Simulation summary

According to r²SCAN0, tetragonal CsAuI$_{3}$ perovskite has a calculated E$_{g}$^dir of 2.06 eV. When CsAuI3 (I4/mmm) is measured, the band gap is 1.06 eV (powder, optical absorption edge).
According to r²SCAN0, zinc-blende BeS (F-43m, #216) (r2SCAN-optimized structure) has a calculated E$_{g}$^dir of 7.90 eV.
At the HISS level, cubic Rb$_{2}$TeBr$_{6}$ (cell and ions relaxed in r2SCAN+rVV10) shows a calculated E$_{g}$^dir of 2.96 eV.
At the MS2 level, Ba$_{3}$Zr$_{2}$S$_{7}$ (P4$_{2}$/mnm, #136) shows a calculated E$_{g}$^dir of 1.20 eV. In the lab, it shows a band gap of 1.28 eV (single crystal, 295 K, photoluminescence peak).
According to DD-RSH-CAM with spin-orbit coupling, NaGe$_{3}$P$_{3}$ (Pmc2$_{1}$, #26) (r2SCAN-optimized structure) has a calculated E$_{g}$^dir of 2.21 eV.
According to HISS, russellite Bi$_{2}$WO$_{6}$ (r2SCAN-optimized structure) has a calculated E$_{g}$^dir of 3.85 eV.
At the HISS level, tetragonal TlSe (I4/mcm) (on the r2SCAN+rVV10 structure) shows a calculated E$_{g}$^dir of 1.24 eV. As measured, it has a smallest direct gap of 1.05 eV (along c, polarised optical measurement).
According to DD-RSH-CAM with spin-orbit coupling, cubic CsSnCl$_{3}$ (Pm-3m, #221) (cell and ions relaxed in r2SCAN+rVV10) has a calculated E$_{g}$^dir of 1.20 eV. As measured, it has a band gap of 2.83 eV (cubic perovskite, powder, 300 K, UV-visible diffuse reflectance).